Computed values

At the DFT (r2SCAN) level, Cu3Au-type HfIr3 shows a unit-cell edge length a of 3.9425 Å. Measurements on it find a = 3.935 Å (diffraction). At the hybrid DFT (HSE06) level, columnar-ordered Sc-substituted wurtzite AlN (Sc on 50% of cation sites, filled columns parallel to the c axis) (Al24Sc24N48 periodic cell, no epitaxial constraint, relaxed lattice) shows a cell parameter a of 3.365 Å and a c-axis lattice constant of 4.905 Å. According to DFT (r2SCAN), orthorhombic TaRuB (space group Pmma) (a > c > b) has a unit-cell edge length a of 10.821 Å, a cell parameter along the b axis of 3.182 Å and a c lattice constant of 6.321 Å. At the DFT (r2SCAN) level, BaNi2P4 (space group I4/mmm) shows a unit-cell edge length a of 6.532 Å and a c lattice constant of 5.755 Å. At the DFT (LDA) level, wurtzite-phase ZnO in which sulfur occupies 2.08% of the anion positions (Zn48O47S periodic cell, no epitaxial constraint, relaxed lattice) (remark: not checked against measurements) shows a cell parameter a of 3.198 Å and a c-axis lattice constant of 5.173 Å. At the DFT-PBEsol level, B1-phase Al0.75Sc0.25N with In occupying 12.5% of cation sites (relaxed lattice parameters and positions (zero stress), one Al30Sc12In6N48 SQS, no configurational averaging) (remark: not checked against measurements) shows a cell parameter a of 4.257 Å. At the DFT (LDA) level, rock salt GaN with Sc on 8.33% of the cation sites (stress-free, one quasi-random Ga44Sc4N48 cell) shows a cell parameter a of 4.207 Å. At the DFT (r2SCAN) level, polar orthorhombic (Pca21) Hf0.5Zr0.5O2 with Y on 6.25% of the cation sites and Ta on 6.25% of the cation sites ((001) film at 0% biaxial strain, one quasi-random Hf14Zr14Y2Ta2O64 cell) (remark: not checked against measurements) shows a cell parameter a of 5.273 Å, a cell parameter b of 5.061 Å and a c-axis lattice constant of 5.089 Å.